With DFT (LDA), we obtain for a two-dimensional crystal of monoclinic BiTaS$_2$Se$_2$ in Cm, no. 8 (2 ML) (remark: doubtful) a DOS within ~0.2 eV of E$_F$ of 0.264 states/eV per atom.
With PBEsol+D3(BJ), we obtain for a phosphorus dopant on a tellurium site (PTe) (site 3 of 3) in monoclinic BiSb$_3$Se$_3$Te$_3$ in Cm, no. 8 (site fraction 1/9) (remark: doubtful: it includes the strain energy of another functional's geometry) a substitutional energy of 0.97 eV.
With DFT-PBE, we obtain for a two-dimensional crystal of Sb$_8$Te$_3$S$_9$ an enthalpy of mixing from the two-dimensional end members Sb$_2$Te$_3$ and Sb$_2$S$_3$ of the same structure type of 29.98 meV per atom.
Calculations on cubic Ti$_2$MoAl in Fm$\bar{3}$m, no. 225 with DFT-PBEsol yield a DOS within ~0.2 eV of E$_F$ of 0.708 states/eV per atom and an avg. Fermi velocity v$_F$ of 3.161 10⁵ m/s.
With PBE+D3(BJ), we obtain for a neutral sulfur-on-antimony antisite defect (SSb) (3-fold site) in rhombohedral Sb$_2$STe$_2$ in R3m, no. 160 (supercell of 35 atoms) an average outward movement of the atoms coordinating the defect site of 0.177 Å and a maximum change in position of a host atom of 0.347 Å.
Calculations on a neutral gallium monovacancy (VGa) in rhombohedral In$_3$GaO$_6$ in R3, no. 146 (supercell size: 40 atoms, reference: pure elements) with DFT-PBE yield a formation enthalpy of 9.09 eV.
With DFT-PBE, we obtain for the (100) surface of TiNiSi2 in Pmn21 (3.8 Å film) a vacuum work function of 4.52 eV.
Calculations on Y2AsPO8 in I-4m2 with DFT-PBEsol yield a bulk modulus B of 141 GPa.
With DFT-PBEsol, we obtain for a neutral Sn vacancy in CdSnO3 in R32 (30-atom cell, from the pure elements) a formation enthalpy of 10.45 eV.
With DFT-r2SCAN, we obtain for a neutral In vacancy (next to 1 As and 3 P) in In2AlP2As in P3m1 (24-atom cell) an average outward movement of the atoms coordinating the defect site of -0.231 Å and a maximum change in position of a host atom of 0.364 Å.
With DFT (LDA), we obtain for the (10-10) surface of LiMg2 in R32 (9.5 Å film) (remark: doubtful: it includes the strain energy of another functional's geometry) a surface energy per unit area of 0.84 J/m^2.
Calculations on a neutral platinum-on-selenium antisite defect (PtSe) (site 2 of 4) in trigonal Pt$_5$S$_2$Se$_8$ in P$\bar{3}$m1, no. 164 (supercell of 45 atoms) with PBE+D3(BJ) yield a DOS within ~0.4 eV of E$_F$ of 0.222 states/eV per atom.
Calculations on a neutral carbon monovacancy (VC) in 211 MAX phase Nb$_2$AlC (supercell of 32 atoms) with DFT-PBE yield a DOS within ~0.4 eV of E$_F$ of 0.438 states/eV per atom.
Calculations on triclinic Sn$_2$GeSi$_5$ in P1, no. 1 with PET-OMAD-S (machine-learned potential) yield a volume per atom of 23.5 Å3/atom.
With DFT-PBE, we obtain for orthorhombic InAl$_2$P$_2$As(100) in Imm2, no. 44 (6.0 Å thick) an IP of 5.48 eV.
Calculations on the (010) surface of TiTa in Cmmm (9.2 Å film) with RPBE yield a DOS within ~0.2 eV of E$_F$ of 1.777 states/eV per atom.
With DFT-r2SCAN, we obtain for O substituting for C (site 1 of 2) in Ta6AlSiC4 in P-6m2 (1 in 16) a substitutional energy of -1.22 eV.
Calculations on a tungsten dopant on a hafnium site (WHf) in trigonal Ti$_2$HfCN$_2$ in P3m1, no. 156 (site fraction 1/4) with DFT-r2SCAN yield a DOS within ~0.4 eV of E$_F$ of 0.359 states/eV per atom.
Calculations on rocksalt PbSe(110) in Fm$\bar{3}$m, no. 225 (8.6 Å thick) with WC (remark: doubtful: it includes the strain energy of another functional's geometry) yield a surface energy per unit area of 0.45 J/m^2.
With DFT-PBE, we obtain for triclinic TiSnSe$_4$O$_{12}$ in P$\bar{1}$, no. 2 (remark: doubtful: it includes the strain energy of another functional's geometry) a formation energy referenced to the P21/c phases of TiSe$_2$O$_6$ and SnSe$_2$O$_6$ of 0.492 meV per atom.
With DFT (LDA), we obtain for a neutral Zr-on-Ti antisite in ZrTiSi4 in Amm2 (30-atom cell) a DOS within ~0.4 eV of E$_F$ of 0.254 states/eV per atom.
Calculations on a two-dimensional crystal of SnO$_2$ with DFT-r2SCAN yield a computed largest gap near E$_F$ of 3.424 eV and a computed gap between the highest occupied and lowest unoccupied levels of 3.424 eV.
Calculations on the (100) surface of TiGeSi in Fdd2 (3.7 Å film) with DFT-PBE yield a vacuum work function of 3.97 eV.
Calculations on tetragonal Al$_2$BP$_3$ in I$\bar{4}$m2, no. 119 with PET-OMAD-S (machine-learned potential) yield a volume per atom of 17.2 Å3/atom.
With DFT-r2SCAN, we obtain for cubic TaC(110) in F$\bar{4}$3m, no. 216 (17.0 Å thick) a DOS within ~0.2 eV of E$_F$ of 0.318 states/eV per atom.
Calculations on a two-dimensional crystal of monoclinic Sn$_2$SeTe in P2$_1$/m, no. 11 (2 ML) with HSE06@PBE yield an IP of 4.54 eV.
With DFT (LDA), we obtain for hexagonal CaIn$_2$ in P6$_3$/mmc, no. 194 (remark: doubtful: it includes the strain energy of another functional's geometry) a formation enthalpy of -0.58 eV per atom.
With HSE06@PBE, we obtain for a zinc dopant on a lithium site (ZnLi) (site 1 of 2) in tetragonal Li$_4$NaF$_5$ in I4/mmm, no. 139 (site fraction 1/20) a computed largest gap near E$_F$ of 6.566 eV, a computed gap between the highest occupied and lowest unoccupied levels of 1.414 eV, a net μ$_{spin}$ per cell of 1 μ_B and a highest spin moment of any atom of 0.399 μ_B.
With PBE+D4, we obtain for ZnO(10$\bar{1}$0) (5.7 Å thick) an IP of 5.94 eV. As measured, it has an ionisation energy of 8 eV ((10-10) face).
Calculations on cubic MgZn$_3$Se$_4$ in P$\bar{4}$3m, no. 215 with DFT-PBE yield a bulk modulus B of 53 GPa.
Calculations on a neutral tellurium monovacancy (VTe) (site 2 of 4) in monoclinic BiSbSeTe$_2$ in Cm, no. 8 (supercell size: 30 atoms, reference: pure elements) with PBE+D3(BJ) yield a formation enthalpy of 1.70 eV.
Calculations on a germanium dopant on a silicon site (GeSi) (site 2 of 2) in alpha-Si$_3$N$_4$ (site fraction 1/12) with DFT-PBE yield a substitutional energy of 2.59 eV.